C14 Laves phase BaMg2: calculated and measured properties

### Lattice constant c
| source | value | notes |
|---|---|---|
| LDA | 10.28 Å | calculated |
| PBEsol | 10.44 Å | calculated |
| r²SCAN | 10.56 Å | calculated |
| lab | 10.66 Å | C14 |

### Formation energy
| source | value | notes |
|---|---|---|
| PBE | -0.089 eV/atom | calculated |
| r²SCAN+rVV10 | -0.103 eV/atom | calculated |
| MACE-MPA-0 (machine-learned potential) | -0.083 eV/atom | calculated |
| r²SCAN | -0.097 eV/atom | calculated |
| PET-MAD-S 1.6 (machine-learned potential) | -0.132 eV/atom | calculated |
| revTPSS | -0.1 eV/atom | calculated |
| r²SCANh | -0.096 eV/atom | calculated |
| PBEsol | -0.104 eV/atom | calculated |
| LDA | -0.112 eV/atom | calculated |
| lab | -6.4 kJ/mol, or -0.022 eV/atom | formation enthalpy, Laves phase |

### Volume
| source | value | notes |
|---|---|---|
| r²SCAN+rVV10 | 33.39 Å³/atom | calculated |
| MACE-MPA-0 (machine-learned potential) | 33.71 Å³/atom | calculated |
| PET-MAD-S 1.6 (machine-learned potential) | 34.56 Å³/atom | calculated |
| r²SCAN | 33.94 Å³/atom | calculated |
| PBE | 33.8 Å³/atom | calculated |
| revTPSS | 33.02 Å³/atom | calculated |
| LDA | 30.9 Å³/atom | calculated |
| SevenNet-0 (machine-learned potential) | 33.61 Å³/atom | calculated |
| PET-OMAD-S (machine-learned potential) | 32.44 Å³/atom | calculated |
| r²SCANh | 33.98 Å³/atom | calculated |
| PBEsol | 32.36 Å³/atom | calculated |
| lab | 34.16 Å³/atom | diffraction |

### Lattice constant a
| source | value | notes |
|---|---|---|
| PBEsol | 6.553 Å | calculated |
| r²SCAN | 6.658 Å | calculated |
| LDA | 6.452 Å | calculated |
| lab | 6.679 Å | diffraction |
| lab | 6.649 Å | MgZn2 type (C14) |